Simulation summary

At the PBE+rVV10L level, a 2D sheet of CdI2-type hafnium disulphide (2 monolayers) shows an electron affinity of 5.15 eV.

According to DFT (r2SCAN), Cd_Ga in a sheet of InGa₂Al₃Te₆ (on 1 of 6 sublattice sites) (remark: doubtful) has an electron affinity of 4.80 eV.

At the DFT-PBEsol level, a (1 1 1)-oriented surface of diamond cubic elemental silicon (9.4-Å-thick slab passivated with hydrogen) shows an electron affinity of 3.79 eV.

According to HSE06@PBE, a (1 0 0)-oriented surface of Ga₂AlAsSb₂ (space group #44) (8.6 Å thick layer) has an electron affinity of 3.95 eV.

According to DFT-PBEsol, a (0 0 1)-oriented surface of thallous chloride (space group #225) (13.1 Å thick layer) has an electron affinity of 2.71 eV.

At the DFT (LDA) level, a (0001)-oriented surface of lanthanum(III) oxide (space group #164) (5.9 Å thick layer) shows an electron affinity of 1.94 eV. As measured, La2O3 (P-3m1) has an electron affinity of 1.9 eV.

According to revTPSS, a sheet of 2H-WS2 (space group P63/mmc) (1 layer) has an electron affinity of 3.85 eV. Experiment gives WS2 (R3m) an electron affinity of 3.62 eV (film, 1 layer, inverse photoemission with UPS).

According to HSEsol, a (0 0 1)-oriented surface of Mg₄Sb₂O (space group #139) (21.6 Å thick layer) has an electron affinity of 4.36 eV.

According to PBE0@PBE, a (1 0 1)-oriented surface of HfSnO₄ (space group #141) (9.7 Å thick layer) has an electron affinity of 3.71 eV.

According to DFT (r2SCAN), a (1 0 0)-oriented surface of CdHgS₂ (space group #29) (10.8 Å thick layer) has an electron affinity of 4.57 eV.

According to DFT (r2SCAN), a (10-10)-oriented surface of Cd₂SSe (space group #186) (11.0 Å thick layer) has an electron affinity of 4.59 eV.

At the PBE+D3(BJ) level, a (11-20)-oriented surface of In₄GaP₅ (space group #160) (8.3 Å thick layer) shows an electron affinity of 4.06 eV.

At the HSE06@PBE level, a (11-20)-oriented surface of CdZnS₂ (space group #160) (8.0 Å thick layer) shows an electron affinity of 3.88 eV.

According to PBE+D3(BJ), a 2D sheet of InGaSeTe (space group #160) (2 monolayers) (remark: doubtful) has an electron affinity of 4.53 eV.

According to r2SCAN+rVV10+SOC, a (0 1 0)-oriented surface of indium monoiodide (space group #63) (12.5 Å thick layer) has an electron affinity of 3.09 eV.

According to PBE+D3(BJ), a (11-20)-oriented surface of B4 magnesium selenide (8.4 Å thick layer) has an electron affinity of 3.35 eV.

According to LAK, the (11-20) surface of CsInO2 (space group P63/mmc) (6.8 Å film) has an electron affinity of 1.77 eV.

At the hybrid DFT (HSE06) level, a (1 0 0)-oriented surface of copper indium selenide (space group #31) (8.3 Å thick layer) shows an electron affinity of 4.37 eV. Experimentally, CuInSe2 (chalcopyrite, I-42d) has an electron affinity of 4.58 eV (300 K).

At the PBE+D3 level, a (1 0 0)-oriented surface of Zn₅SeTe₄ (space group #44) (4.2 Å thick layer) shows an electron affinity of 2.50 eV.

At the DFT-PBEsol level, a (11-20)-oriented surface of AlInO₃ (space group #161) (10.3 Å thick layer) shows an electron affinity of 4.80 eV.

According to DFT (r2SCAN), a (0 0 1)-oriented surface of orthorhombic sodium fluoborate (3.5 Å thick layer) has an electron affinity of 1.03 eV.

At the PBE+D3(BJ) level, a 2D sheet of CdI2-type magnesium dibromide (space group #164) (4 monolayers) shows an electron affinity of 2.72 eV.

According to RPBE+D3, a (0 1 0)-oriented surface of SnSiO₄ (space group #14) (4.6 Å thick layer) has an electron affinity of 5.50 eV.

According to rSCAN, a (0 1 0)-oriented surface of AlGaAs₂ (space group #8) (6.0 Å thick layer) has an electron affinity of 4.53 eV.

According to hybrid DFT (HSE06), the (111) surface of C (space group Fd-3m) (12.3 Å film, hydrogen-capped) has an electron affinity of 0.84 eV.

According to DFT-PBE, a (11-20)-oriented surface of CdHgTe₂ (space group #156) (11.7 Å thick layer) has an electron affinity of 4.27 eV.

At the HSE06@PBE level, a (1 0 0)-oriented surface of potassium aluminum tetrafluoride (space group #119) (7.3 Å thick layer) shows an electron affinity of 2.37 eV.

According to SCAN, a 2D sheet of HfSnSe₂S₂ has an electron affinity of 6.23 eV.

According to rVV10, a 2D sheet of cuprous sulfate (space group #70) (3 monolayers) has an electron affinity of 3.99 eV.

According to DFT-PBE, a (1 0 0)-oriented surface of Na₄ZrCO₆ (space group #5) (9.3 Å thick layer) has an electron affinity of 1.50 eV.

At the DFT (r2SCAN) level, a (1 0 0)-oriented surface of lithium orthoantimonate (space group #139) (10.4 Å thick layer) shows an electron affinity of 3.60 eV.

At the PBEsol+D3(BJ) level, a (11-20)-oriented surface of zinc silicon nitride (space group #160) (4.6 Å thick layer) shows an electron affinity of 4.61 eV.